{"compound": "Ni2Cu", "space_group": "P2/m", "method": "PBEsol", "net moment [μB per atom]": 0.3}
{"compound": "orthorhombic Bi2Se3", "space_group": "Pnma", "system": "+2.25% shear strain between [010] and [001]", "method": "PBEsol", "computed band gap [eV]": 0.9, "measured": "unstrained Bi2Se3 (tetradymite type, R-3m): band gap = 0.28 eV"}
{"compound": "FePtPdCu", "space_group": "F-43m", "method": "HSE06", "density of states within about 0.2 eV of the Fermi level [states/eV per atom]": 0.423, "spin polarisation near the Fermi level [%]": -54.73, "largest spin moment on one atom [μB]": 3.731}
{"compound": "TiCu3Al8", "space_group": "C222", "system": "at p = 3 GPa", "method": "r2SCAN", "longest distance from Ti to its first shell of neighbours [Å]": 2.614, "change in volume [%]": -2.925}
{"compound": "MgTa2O6", "space_group": "P42/mnm", "system": "-1.5% biaxial strain in the (001) plane", "method": "r2SCAN", "mean electron mass [electron masses]": 1.44}
{"compound": "β-Cr2P2O7", "method": "PBEsol", "volume [Å³ per atom]": 12, "measured": "Cr2P2O7 (C2/c): volume = 11.83 Å³/atom (140 K, diffraction)"}
{"compound": "NiPtBi3", "space_group": "P21/m", "system": "at p = 6 GPa", "method": "r²SCAN+rVV10", "volume [Å³ per atom]": 22}
{"compound": "Ruddlesden-Popper Sr2SnO4", "space_group": "I4/mmm", "system": "at p = 3 GPa", "method": "rigid-ion Morse (force field)", "volume [Å³ per atom]": 15}
{"compound": "Cs2MnFeC6N6", "space_group": "Fm-3m", "method": "SevenNet-0 (machine-learned potential)", "shear modulus (Hill average) [GPa]": 6.42, "Young's modulus (Hill average) [GPa]": 18.73, "elastic constant C11 [GPa]": 83.76, "elastic constant C12 [GPa]": 73.62, "elastic constant C44 [GPa]": 7.51, "Poisson's ratio (Hill average)": 0.460}
{"compound": "SnSi5N8", "space_group": "F-43m", "method": "PBEsol", "hole mass (harmonic mean over directions) [m_e]": 0.868, "shear modulus (Hill average) [GPa]": 184.1, "Young's modulus (Hill average) [GPa]": 451.6, "elastic constant C11 [GPa]": 425.1, "elastic constant C12 [GPa]": 200.6}
{"compound": "IrGe", "space_group": "P213", "method": "MS1", "volume [Å³ per atom]": 14, "measured": "IrGe (Pnma): volume = 15.37 Å³/atom (diffraction)"}
{"compound": "Nb4Mo2Si3Ge", "space_group": "Immm", "method": "vdW-DF3-opt2", "remark": "doubtful: it includes the strain energy of another functional's geometry", "energy relative to the Amm2 order [meV/atom]": -1.016}